orthorhombic lanthanum carbide (Fmmm, orthorhombic) was studied in HISS+SOC, where its theoretical band-gap energy equals 0.00 eV. Experiment gives LaC2 (I4/mmm) a band gap of 0 eV (a metal, no gap).